{"compound": "HfIrAg", "space_group": "Cmcm", "method": "OFR2", "volume per atom [A^3/atom]": 17.3}
{"compound": "BiCuSSi", "space_group": "R3m, No. 160", "method": "MACE-MPA-0+D3(BJ) (machine-learned potential)", "G_H [GPa]": 20.81, "Young's modulus (Voigt–Reuss–Hill average) [GPa]": 56.34, "elastic stiffness constant C11 [GPa]": 94.28, "elastic stiffness constant C12 [GPa]": 50.65, "elastic stiffness constant C13 [GPa]": 42.14, "elastic stiffness constant C33 [GPa]": 121.3}
{"compound": "C6H4BrNO3", "space_group": "P21/c, No. 14", "system": "under 2 GPa", "method": "r2SCAN+rVV10", "volume per atom [A^3/atom]": 10.4, "measured": "C6H4BrNO3 (P21/c) at ambient pressure: volume = 12.58 Å³/atom (293 K, diffraction)"}
{"compound": "MgSe3Sn2", "space_group": "C2/m, No. 12", "system": "Immm configuration", "method": "CAM-B3LYP", "calculated bandgap energy [eV]": 2.81}